vdW-DF3-opt1 predicts that Ga5As2Sb3 (Cm) has a theoretical gap between the highest occupied and lowest unoccupied levels of 0.088 eV.
HSE06 predicts that neutral antisite Se on the Al sublattice (site 1 of 2) in ZnAl2SeTe3 (P1) (35 atoms/cell) (remark: doubtful) has a theoretical largest Eg near the Fermi energy of 0.833 eV.
r2SCAN gives the (0001) Ni3AuBi8 surface (R-3) (film thickness 11.2 Å) (remark: doubtful: the cells may differ in a second way, such as a distortion that only some of them made, so their differences needn't come from the stated change) a γ_surf of 0.80 J m-2.
r2SCAN predicts that the (001) surface of NaMoF6 (Fm-3m) (12.6 Å film) has a net spin moment of 0.12 Bohr magnetons per atom.
HSE06 predicts that Pb on the Al site in LaYAgAl (P4mm) (site fraction 1/8) has an electronic DOS in a window of about ±0.4 eV centered on the Fermi energy of 0.533 states/eV per atom.
HSE06 gives the (010) AuAgBiSe3 surface (P2_1/m) (film thickness 8.2 Å) a theoretical band gap of 1.24 eV.
LDA predicts that the (101) CuAlSe2 surface (P4_2/m) (film thickness 16.7 Å) has an electron affinity (EA) of 3.64 eV.
r2SCAN+SOC predicts that a neutral Ir vacancy (14-fold site) in Mg2Ir5AlB2 (P4/mbm) (40-atom simulation cell, with respect to the elemental phases) has a formation energy E_f of 2.00 eV.
MACE-MPA-0 (machine-learned potential) gives NiAgCu2 (R3m) a cell volume per atom of 13.4 Å^3/atom.
r2SCAN+SOC gives neutral antisite Se on the S sublattice (next to 1 Mo and 2 Ta) in TaMoS2Se2 (Pmc2_1) (24-atom simulation cell, with respect to the elemental phases) (remark: doubtful: it includes the strain energy of another functional's geometry) a formation energy E_f of 0.49 eV.
PBEsol gives the (100) Nb2MnSi2 surface (P4/mbm) (film thickness 6.3 Å) (remark: not the ground state) a net spin moment of 0.25 Bohr magnetons per atom.
PBEsol gives EuH2 (Pnma) a theoretical band gap of 0.16 eV. In the lab, it shows a band gap of 1.85 eV (optical absorption).
HSE03 gives Sr4Ag (I4/m) an electronic DOS in a window of about ±0.2 eV centered on the Fermi energy of 1.073 states/eV per atom.
HISS predicts that a (0001) film of Ir2In3 (about 11 Å thick) has an electronic DOS in a window of about ±0.2 eV centered on the Fermi energy of 0.433 states/eV per atom.
r2SCAN gives Mg2Au4AgAl (R-3m) an enthalpy of formation of -0.45 eV atom⁻¹.
HSE06 predicts that CsRbNa4P2 (Pmm2) has a cell parameter a of 4.965 angstrom, a b of 6.844 angstrom, a c of 7.297 angstrom, a ρ of 2.493 g/cm^3, a mean nearest-neighbor separation of 3.112 angstrom and a mean bond length at the P site for 6-fold coordination of 2.945 angstrom.
MACE-MPA-0 (machine-learned potential) gives MgAl2HfO6 (R3) an elastic stiffness constant C44 of 85.99 GPa, a max. Γ phonon freq. (computed cell) of 690.7 1/cm, a Poisson's ratio νH in the Hill approximation of 0.266, an isotropic aggregate VP of 7.061 km/s, a polycrystalline transverse sound velocity of 3.984 km/s and a Debye temperature from elastic constants of 612.5 K.
r2SCAN+D3(BJ) predicts that a neutral F vacancy (site 5 of 5) in NaHf2VF11 (C2/m) (30 atoms/cell) has a total magnetization of the cell of 7 Bohr magnetons and a largest on-site spin moment of 2.517 Bohr magnetons.
PBEsol predicts that the (001) Pd8InGa2 surface (Immm) (film thickness 18.2 Å) has a γ_surf of 1.69 J m-2.
PBEsol gives the (10-11) NiSn surface (P6/mmm) (film thickness 11.4 Å) a theoretical band gap of 0.00 eV.
PBEsol+DMFT predicts that C on the O site (site 1 of 2) in paramelaconite (Cu4O3) (site fraction 1/12) has a largest long-lived d-shell local moment in the paramagnetic state of 0.824 Bohr magnetons and a largest equal-time local magnetic moment of any d shell of 0.947 Bohr magnetons.
PBEsol gives Zr substituting for Pb in rock-salt PbSe (Fm-3m) (1 in 16) (remark: doubtful) a ΔE_sub of -0.85 eV.
r2SCAN+D3(BJ) gives Mo3S3Se2Te (P1) a cell parameter a of 3.275 angstrom, a b of 6.782 angstrom and a c of 8.626 angstrom.
PBEsol predicts that RbBe4P3 (C2/m) has a cell parameter a of 6.333 angstrom, a b of 3.658 angstrom, a c of 11.19 angstrom, a ρ of 2.797 g/cm^3, a mean nearest-neighbor separation of 2.280 angstrom and a mean bond length at the P site for 4-fold coordination of 2.199 angstrom.
HSE06 predicts that Ca2N (R-3m) has an electronic DOS in a window of about ±0.4 eV centered on the Fermi energy of 0.225 states/eV per atom.
MACE-MPA-0+D3(BJ) (machine-learned potential) gives neutral interstitial Rb in Rb2PdH6 (Fm-3m) (36-atom simulation cell, with respect to the elemental phases) a formation energy E_f of -0.47 eV.
vdW-DF3-opt2 predicts that MgPtSi (Pnma) has an electronic DOS in a window of about ±0.4 eV centered on the Fermi energy of 0.305 states/eV per atom.
vdW-DF-cx gives LaCu2Ga3 (P6/mmm) an electronic DOS in a window of about ±0.4 eV centered on the Fermi energy of 0.329 states/eV per atom.
rSCAN predicts that NbCrB8 (C2/m) has an electronic DOS in a window of about ±0.4 eV centered on the Fermi energy of 0.224 states/eV per atom.
SCAN+rVV10 predicts that Zr substituting for Sr in BaSrMgTaO6 (F-43m) (1 in 4) has an electronic DOS in a window of about ±0.4 eV centered on the Fermi energy of 0.540 states/eV per atom.
vdW-DF3-opt2 predicts that the (110) NaTl2AlF6 surface (Fm-3m) (film thickness 11.7 Å) has an ionization potential of 6.96 eV.
TM gives In on the Zn site in La5Zn2Sn (I4/mcm) (site fraction 1/8) (remark: doubtful: it includes the strain energy of another functional's geometry) a ΔE_sub of -0.65 eV.